{"compound": "ordered AlSe0.5S0.5", "space_group": "Pmn2_1", "system": "(1 0 0) slab, t_film = 7.5 Å", "method": "HSE06@PBE", "calculated VBM–CBM gap [eV]": 2.0}
{"compound": "GeSi2N4", "space_group": "P21/m", "system": "(010) surface, 7.4 Å film", "method": "HSE06@PBE", "calculated VBM–CBM gap [eV]": 2.3}
{"compound": "YScO3", "space_group": "R-3", "method": "PBEsol", "calculated VBM–CBM gap [eV]": 4.4, "expt.": "YScO3 (phase not stated): band gap = 5.8 eV (film, co-sputtered on Ge)"}
{"compound": "ZnHgSeTe", "space_group": "R3m", "system": "(11-20) slab, t_film = 8.8 Å", "method": "PBE", "calculated VBM–CBM gap [eV]": 1.0}
{"compound": "Sn", "system": "(110)-oriented slab, ca. 12 Å thick", "method": "PBEsol", "calculated VBM–CBM gap [eV]": 0.0}
{"compound": "CaAlBSnO6", "space_group": "R3", "method": "PBE", "calculated VBM–CBM gap [eV]": 3.0}
{"compound": "ordered GaSe0.5S0.5", "system": "ultrathin sheet", "method": "PBE+D4", "calculated VBM–CBM gap [eV]": 2.0}
{"compound": "GaAlO3", "space_group": "R-3", "system": "(0001) slab, t_film = 13.3 Å", "method": "HSE06@PBE", "calculated VBM–CBM gap [eV]": 5.6, "expt.": "GaAlO3 (alloy, R-3c): band gap = 6.45 eV (film, XPS energy-loss onset)"}
{"compound": "Bi3Se2S", "space_group": "P-3m1", "system": "(11-20) slab, t_film = 6.8 Å", "method": "PBE", "calculated VBM–CBM gap [eV]": 0.0}
{"compound": "MoS2", "system": "sheet", "method": "LDA", "calculated VBM–CBM gap [eV]": 1.8}
{"compound": "B4 MgSe", "system": "(11-20) slab, t_film = 10.5 Å", "method": "rVV10", "calculated VBM–CBM gap [eV]": 2.7, "expt.": "bulk MgSe (zinc blende, F-43m): band gap = 4.05 eV (300 K)"}
{"compound": "BiSbTe3", "space_group": "P2/m", "method": "LDA (VWN)", "remark": "doubtful: the gap is so narrow that the bands may be crossed or inverted", "calculated VBM–CBM gap [eV]": 0.1}
{"compound": "IrRh2Sn", "space_group": "I4/mmm", "system": "(100) surface, 5.9 Å film", "method": "PBE", "calculated VBM–CBM gap [eV]": 0.0}
{"compound": "MnZnOTe", "space_group": "P3m1", "system": "(11-20) slab, t_film = 3.9 Å", "method": "LDA+U", "calculated VBM–CBM gap [eV]": 2.1}
{"compound": "β-Ga2O3", "space_group": "C2/m", "system": "(100) surface, 12.1 Å film", "method": "PBE", "calculated VBM–CBM gap [eV]": 2.0, "expt.": "bulk Ga2O3 (β, C2/m): optical gap = 4.7 eV (single crystal, (100) face, UV transmission)"}
{"compound": "LaLuO3", "space_group": "P3m1", "system": "(11-20) slab, t_film = 7.5 Å", "method": "HSE06@PBE", "calculated VBM–CBM gap [eV]": 4.4, "expt.": "LaLuO3 (Pnma): optical gap = 5.6 eV (at an unstated temperature, on a single crystal)"}
{"compound": "TaW2", "space_group": "P-3m1", "system": "(10-10) slab, t_film = 15.8 Å", "method": "PBEsol", "calculated VBM–CBM gap [eV]": 0.0}
{"compound": "BaSrHfSnO6", "space_group": "I-4", "method": "PBEsol", "calculated VBM–CBM gap [eV]": 4.0}
{"compound": "InAlN2", "space_group": "P3m1", "system": "(11-20) surface, 6.6 Å film", "method": "HSE06@PBE", "calculated VBM–CBM gap [eV]": 2.2, "expt.": "Al0.5In0.5N (alloy, wurtzite, P63mc): optical gap = 2.56 eV (film, sputtered on sapphire, degenerate n-type 10^20-10^21 cm-3, Burstein-Moss shifted)"}
{"compound": "Ag2ZnSnO4", "space_group": "C2/m", "system": "(0 1 0) slab, t_film = 4.8 Å", "method": "PBE", "calculated VBM–CBM gap [eV]": 0.0}
{"compound": "tetradymite-type Sb2SeTe2", "system": "ultrathin sheet, 2L", "method": "HSE06", "calculated VBM–CBM gap [eV]": 0.6, "expt.": "bulk Sb2SeTe2 (R-3m): band gap = 0.34 eV (296 K, optical transmission)"}
{"compound": "BeCd4Se2Te3", "space_group": "Cm", "method": "PBEsol", "calculated VBM–CBM gap [eV]": 0.6}
{"compound": "Ba2PCl", "space_group": "R-3m", "system": "(11-20) slab, t_film = 6.9 Å", "method": "HSE06@PBE", "calculated VBM–CBM gap [eV]": 1.2}
{"compound": "TaTi2NbO8", "space_group": "Pmmm", "method": "PBEsol", "calculated VBM–CBM gap [eV]": 0.0}
{"compound": "InGaPAs", "space_group": "R3m", "system": "(11-20) slab, t_film = 8.1 Å", "method": "PBE", "calculated VBM–CBM gap [eV]": 1.2}
{"compound": "ordered ZnSe0.5Te0.5", "space_group": "P3m1", "system": "(11-20) slab, t_film = 4.2 Å", "method": "r²SCAN+D3(BJ)", "calculated VBM–CBM gap [eV]": 3.2, "expt.": "bulk ZnSe0.5Te0.5 (alloy, F-43m): band gap = 2.3 eV"}
{"compound": "HfPtSe3Te", "space_group": "Pm", "method": "PBEsol", "calculated VBM–CBM gap [eV]": 0.0}
{"compound": "KMgBi", "space_group": "P4/nmm", "system": "(1 0 0) slab, t_film = 7.3 Å", "method": "HSE06@PBE", "calculated VBM–CBM gap [eV]": 0.8, "expt.": "bulk KMgBi (P4/nmm): band gap = 0.02 eV (single crystal, 5.2 K, scanning tunnelling spectroscopy)"}
{"compound": "ordered In0.25Ga0.75As", "space_group": "P-4m2", "method": "HSE06@PBE", "calculated VBM–CBM gap [eV]": 1.1, "expt.": "In0.25Ga0.75As (alloy, F-43m): band gap = 1.18 eV (film, strained on GaAs, optical measurement)"}
{"compound": "ordered Ba0.5Sr0.5O", "space_group": "P4/mmm", "method": "PBE", "calculated VBM–CBM gap [eV]": 2.3}
{"compound": "AuInSn2", "system": "(110)-oriented slab, film thickness ~7 Å, plane indexed on the ordered lattice", "method": "LDA", "calculated VBM–CBM gap [eV]": 0.0}
{"compound": "HfPb2Si3N8", "space_group": "Pm", "method": "PBEsol", "calculated VBM–CBM gap [eV]": 0.5}